Task: estimate the r²SCAN result for strontium hafnium sulfide (SrHfS₃) (space group I4/mcm, No. 140).
Answer: directionally averaged hole effective mass (harmonic mean) 0.350 m0

Task: estimate the r2SCAN0 result for B₄PAsSb₂ (space group Amm2, No. 38).
Answer: theoretical bandgap energy 2.01 eV

Measurements on C7H7NO3S (P-1) at ambient pressure find a volume of 10.10 Å³/atom (120 K, diffraction).
Task: estimate the rVV10 result for C7H7NO3S (space group P-1) (at 2 GPa).
Answer: volume 8.9 Å^3/atom

Q: What does PBEsol give for Sr2La2CoW2O12 (space group R-3m)?
A: The heat of formation is -2.71 eV/atom.

Task: estimate the PBEsol result for Sb₄As₂SeS₂ (space group P1̄, No. 2) (P-1 order).
Answer: calculated density 5.672 g/cm³, mean nearest-neighbour (NN) spacing 2.696 Å, a-axis lattice constant 7.015 Å, cell parameter along the b axis 7.869 Å and c lattice constant 9.020 Å

Q: What does LDA give for CHCl₃ (space group P6₃, No. 173) (at 3 GPa)?
A: The theoretical E_g^dir is 4.851 eV.

Q: What does HSE06 give for La₂TiZnAs₂O₂ (space group P4̄m2, No. 115) (on the lattice of La2TiZnSb2O2)?
A: The density of states within about 0.2 eV of the Fermi energy is 0.411 states/eV per atom.

Q: What does PBEsol give for MgCo₂AsP (space group I4mm, No. 107)?
A: The heat of formation is -0.49 eV/atom.

When Ge (diamond, Fd-3m) is measured, the refractive index is 4.1016 (single crystal, at 2058.1 nm, 300 K).
Task: estimate the MVS result for 4H-Ge (space group P6₃/mmc, No. 194).
Answer: strong-absorption edge at α = 10 × 10⁴ cm⁻¹ 2.404 eV, reflectance (589 nm) 37.67 %, index of refraction n for 589 nm light 4.171, extinction coefficient κ (λ = 589 nm) 0.157, index of refraction n for 193 nm light 1.284 and extinction coefficient κ (λ = 193 nm) 2.853

Task: estimate the r²SCAN result for Li₂Ga₂SiS₆ (space group Cc, No. 9) (on the lattice of Li2In2SiS6).
Answer: Debye temperature from elastic constants 328.2 K

Q: What does r2SCAN+D3(BJ) give for zirconium platinum phosphide (Zr₃Pt₄P₄) (space group I4̄2m, No. 121)?
A: The lowest q = 0 optical phonon frequency ν_opt (minus sign if imaginary) is 53.28 1/cm.

Q: What does TM give for yttrium manganese sulfide (Y₂MnS₄) (space group Cmc2₁, No. 36) (no spin)?
A: The density of states within about 0.4 eV of the Fermi energy is 0.636 states/eV per atom.

Q: What does r²SCAN give for intermetallic TaMoFe₄ (space group P3̄m1, No. 164) (-1.2% biaxial strain in the (0001) plane)?
A: The density of states within about 0.4 eV of the Fermi energy is 1.003 states/eV per atom, the near-E_F spin polarization is -5.13 % and the maximum atom-resolved spin moment is 2.256 μB.

Task: estimate the HSE06 result for CSe₂ (space group Pa3̄, No. 205).
Answer: effective mass of electrons 1.63 m0

Q: What does r²SCAN give for intermetallic HfTa₃V₄ (space group Cmmm, No. 65) (on the lattice of HfTa3Nb4)?
A: The theoretical bandgap energy is 0.00 eV.

Q: What does PBEsol give for cesium vanadium selenide (CsVSe₂) (space group C2/c, No. 15) (spins alternating (110) planes)?
A: The calculated density is 4.458 g/cm³ and the mean nearest-neighbour (NN) spacing is 2.676 Å.

In experiments on Li5SbO5 (C2/m), the volume is 9.64 Å³/atom (diffraction).
Q: What does MACE-MPA-0 (machine-learned potential) give for Li₅SbO₅ (space group C2/m, No. 12)?
A: The volume is 10.1 Å^3/atom.

Task: estimate the r²SCAN result for Sr4SnGeO8 (space group Cmmm) (remark: doubtful).
Answer: directionally averaged hole effective mass (harmonic mean) 1.488 m0

Task: estimate the PET-MAD-S 1.6 (machine-learned potential) result for Al₃B₄N₆As (space group R3m, No. 160) (-0.8% biaxial strain in the (0001) plane).
Answer: energy relative to the unstrained structure 1.841 meV/atom and half-trace of the in-plane stress tensor (compression negative) -4.210 GPa

Q: What does WC give for lanthanum palladium phosphide (LaPdP) (space group P6₃/mmc, No. 194)?
A: The volume is 20.6 Å^3/atom.

Q: What does HSE06 give for Be₂Ge₂P₃Sb (space group C2, No. 5)?
A: The effective mass of electrons is 0.33 m0.

Q: What does MACE-MPA-0 (machine-learned potential) give for intermetallic LaMn₂Sn₂ (space group I4/mmm, No. 139) (remark: not the ground state)?
A: The G_VRH is 31.65 GPa, the E_VRH is 82.10 GPa, the elastic stiffness coefficient c11 is 88.26 GPa, the elastic stiffness coefficient c12 is 50.65 GPa, the elastic stiffness coefficient c13 is 54.72 GPa and the elastic stiffness coefficient c33 is 116.0 GPa.

Task: estimate the SevenNet-l3i5 (machine-learned potential) result for K₆AsBi (space group P6̄m2, No. 187) (+0.5% biaxial strain in the (10-10) plane).
Answer: volume 43.1 Å^3/atom

Q: What does HSE06 give for Zr3VAu2 (space group Cm)?
A: The heat of formation is -0.22 eV/atom.

Q: What does HSE06 give for indium tantalum niobium oxide (In₂TaNbO₈) (space group P2, No. 3)?
A: The theoretical E_g^dir is 5.150 eV.

Q: What does TASK give for t-ZrO₂ (+1.5% shear strain between [100] and [001])?
A: The effective mass of electrons is 0.86 m0.

Q: What does AM05 give for intermetallic Ba₅AuZn₄ (space group P4/mmm, No. 123) (+0.75% uniaxial strain along [100])?
A: The theoretical bandgap energy is 0.00 eV.

Q: What does SevenNet-l3i5 (machine-learned potential) give for Pb₄ZnSeTe₄ (space group I4/mmm, No. 139)?
A: The G_VRH is 14.50 GPa, the E_VRH is 36.40 GPa, the elastic stiffness coefficient c11 is 52.70 GPa, the elastic stiffness coefficient c12 is 30.52 GPa, the elastic stiffness coefficient c13 is -1.52 GPa and the elastic stiffness coefficient c33 is 64.20 GPa.

Task: estimate the HISS result for Mn₄AuC₂As (space group P6̄m2, No. 187) (remark: doubtful).
Answer: volume 13.8 Å^3/atom

Task: estimate the HSE06 result for cobalt copper arsenide (CoCuAs) (space group F4̄3m, No. 216) (remark: doubtful: it includes the strain energy of another functional's geometry).
Answer: heat of formation 0.29 eV/atom

Measurements on unstrained TiO2 (phase not stated) find a band gap of 3.05 eV (at T above 800 K).
Q: What does HSE06 give for baddeleyite-type TiO₂ (on the lattice of VO2)?
A: The theoretical bandgap energy is 3.60 eV.

Task: estimate the PBEsol result for Mg₃Hg₂STe₄ (space group R3m, No. 160).
Answer: incompressibility 40 GPa